C22H24O2 (P-1): theory against experiment

Volume. Calculations give 8.52 Å³/atom with r2SCAN+rVV10. Experiment gives 9.09 Å³/atom (200 K, diffraction).